DFT results

With DFT-HSE06, we obtain for boron on the tellurium site in NiAs-type ScTe (25% B) an electronic density of states near the Fermi level (within about 0.4 eV) of 0.620 states/eV per atom. Calculations on the Al5CuMn4(110) surface [P4/mmm, tetragonal] (7.8 Å film) with DFT-PBEsol yield a surface energy σ of 2.02 J m-2. Calculations on a neutral Ti vacancy (site 3 of 4) in Hf2Ti6C5 [Cm] (26-atom cell, from the pure elements) with DFT-PBEsol yield a defect formation energy of 6.26 eV. Calculations on the NiPt(001) surface [I41/amd, tetragonal] (7.6 Å film) with DFT-PBEsol yield a net magnetic moment μ of 0.49 μ_B/atom. Calculations on the Pb2S3Se3Sn4(10-10) surface [P-3m1, trigonal] (3.6 Å film) with r2SCAN+rVV10 yield a surface energy σ of 0.48 J m-2. With r2SCAN+SOC, we obtain for silicon on the gallium site (5-fold site) in Ga3La2NiPt4 [C222, orthorhombic] (1 in 9) an electronic density of states near the Fermi level (within about 0.4 eV) of 0.597 states/eV per atom. Experimentally, CY2 (R-3m) has a volume of 22.71 Å³/atom (diffraction). Calculations on CY2 electride with DFT (LDA) yield a V/N of 21.7 A^3/atom. Calculations on BaCaF4O3W [Cc, monoclinic] with CAM-B3LYP yield a computed energy band gap of 8.12 eV. With r2SCAN+D3(BJ), we obtain for the GaO4Ta(010) surface [Pbcn, orthorhombic] (17.4 Å film) an ionisation energy of 7.31 eV. Calculations on a (010) film of Cu2SnS3 (about 11 Å thick (on the ordered crystal's own axes)) with DFT-HSE06 (remark: doubtful) yield a computed smallest valence-to-conduction band gap at the same k-point of 0.869 eV. Calculations on a neutral aluminum monovacancy (next to 2 Al, 2 As and 4 P) in Al2AsP [C2/m, monoclinic] (32-atom cell) with DFT-r2SCAN (remark: doubtful) yield an electronic density of states near the Fermi level (within about 0.4 eV) of 0.314 states/eV per atom. Calculations on Ni3Sr [R-3m, rhombohedral] with SevenNet-l3i5 (machine-learned potential) yield an elastic tensor component C44 of 42.48 GPa, a highest Γ-point phonon frequency of the simulation cell of 258.4 cm^-1, a Poisson's ratio (Voigt–Reuss–Hill average) of 0.308, a speed of sound (longitudinal, polycrystalline) of 4.524 km/s, a polycrystalline shear wave velocity of 2.382 km/s and a Debye characteristic temperature from elastic data of 317.1 K.